Ru2GeSi [P21] | DFT (r2SCAN) | volume 13.7 Å³ per atom
scheelite-type PbWO4 [I41/a] | DFT (LDA) | volume 14.1 Å³ per atom [lab value: volume 14.87 Å³/atom (1 K, diffraction)]
MnRuO3 [R3c] | MACE-MPA-0 (machine-learned potential) (remark: doubtful: it relaxed to a cell whose proportions differ from the given one's by over 8%) | volume 11.1 Å³ per atom
indium nitride | SevenNet-0 (machine-learned potential) | volume 16.1 Å³ per atom [lab value: volume 15.39 Å³/atom (diffraction)]
Lu2 O2 S1 [Ima2] | DFT (r2SCAN) | volume 16.3 Å³ per atom
GST [Cm] | PET-OMat-S (machine-learned potential) | volume 32.3 Å³ per atom
Cd2 Hg1 O4 Zn1 [P3m1] | SevenNet-0 (machine-learned potential) | volume 16.1 Å³ per atom
tetragonal CsAgCl2 | SevenNet-0 (machine-learned potential) | volume 33.3 Å³ per atom [lab value: CsAgCl2 (Cmcm): volume 29.84 Å³/atom (diffraction)]
S1 Se1 Sn1 [Imma] | DFT (PBEsol) | volume 24.8 Å³ per atom
TaW2MoN4 [P3m1] | PET-MAD-S 1.6 (machine-learned potential) | volume 10.2 Å³ per atom
As1 In6 P4 Sb1 [Cm] | DFT (PBEsol) | volume 27.2 Å³ per atom
iron [Fm-3m] | revPBE (remark: doubtful) | volume 10.4 Å³ per atom [lab value: Fe (Im-3m): volume 11.84 Å³/atom (diffraction)]